Within HSEsol, Pd5Pt (space group P-62m) is found to have an average volume per atom of 14.5 Å³ per atom.

WTiSn2Se8 (space group C2/m) was studied in DFT (r2SCAN), where its average volume per atom equals 25.7 Å³ per atom.

Within r2SCAN+D3(BJ), HfSe3 (space group P2_1/m) (-1.5% [010] uniaxial strain) is found to have an average volume per atom of 23.3 Å³ per atom.

RuNiPtGa (space group F-43m) was studied in MACE-MPA-0 (machine-learned potential), where its average volume per atom equals 13.9 Å³ per atom.

La3Au3AsP2H3 (space group R3) was studied in SCAN, where its average volume per atom equals 17.8 Å³ per atom.

Sc3Cd2In (space group P4/mmm) ((100) plane strained biaxially by +2.4%) was studied in DFT-PBEsol, where its average volume per atom equals 21.6 Å³ per atom.

InGaZnO4 (space group R3m) (-3% biaxial strain in the (11-20) plane) was studied in DFT (r2SCAN), where its average volume per atom equals 11.4 Å³ per atom.

ZrGe2Si3N8 (space group Pm) was studied in MACE-MPA-0 (machine-learned potential), where its average volume per atom equals 12.3 Å³ per atom.

Within PET-OMat-S (machine-learned potential), ZnSnCl6 (space group R-3) ((0001) plane strained biaxially by +1.5%) is found to have an average volume per atom of 25.0 Å³ per atom.

Ga2SeS (space group R3m) (-1% biaxial strain in the (0001) plane) was studied in PET-OMat-S+D3(BJ) (machine-learned potential), where its average volume per atom equals 22.6 Å³ per atom.

RbRuS2 (space group C2/c) (under 3 GPa pressure) was studied in PET-OMat-S (machine-learned potential), where its average volume per atom equals 24.6 Å³ per atom.

EuCuTeF (space group P4/nmm) was studied in hybrid DFT (HSE06), where its average volume per atom equals 20.8 Å³ per atom.

Ba2ScTaO6 (space group P4/mmm) (-0.5% [001] uniaxial strain) was studied in DFT (LDA), where its average volume per atom equals 13.4 Å³ per atom.

Within hybrid DFT (HSE06), CsAlAsH (space group P3m1) is found to have an average volume per atom of 24.8 Å³ per atom.

Within DFT-PBEsol, ScMnNS (space group P4/mmm) is found to have an average volume per atom of 13.0 Å³ per atom.

Within PET-OMAD-S (machine-learned potential), Ti8PdAuZn2 (space group I4/mmm) is found to have an average volume per atom of 15.9 Å³ per atom.

Ga (space group R-3m) was studied in HSE12s, where its average volume per atom equals 18.4 Å³ per atom. Experiment gives Ga (Cmcm) a volume of 18.68 Å³/atom (257 K, diffraction).

Ru2Ni6Si3Ge (space group Pm) (-0.5% biaxial strain in the (100) plane) was studied in PET-MAD-S 1.6 (machine-learned potential), where its average volume per atom equals 11.6 Å³ per atom.

Within DFT-PBEsol, Ru4NiCu3Al8 (space group Amm2) ((010) plane strained biaxially by +0.5%) is found to have an average volume per atom of 13.0 Å³ per atom.

Within rVV10, CoTeCl (space group C2/m) is found to have an average volume per atom of 22.0 Å³ per atom.

Ti4N5 (space group I4/m) was studied in DFT (r2SCAN), where its average volume per atom equals 10.2 Å³ per atom.

ordered Ga0.5In0.5P0.5As0.5 (space group Pmm2) was studied in PET-OMat-S (machine-learned potential), where its average volume per atom equals 25.1 Å³ per atom.

V3Cr4Si (space group Pmmm) was studied in MACE-MPA-0 (machine-learned potential), where its average volume per atom equals 12.3 Å³ per atom.

C5H6N2O4 (space group P-1) (at 6 GPa) was studied in r2SCAN+D3(BJ)-ATM, where its average volume per atom equals 7.6 Å³ per atom. In experiments on C5H6N2O4 (P-1) at ambient pressure, the volume is 9.88 Å³/atom (293 K, diffraction).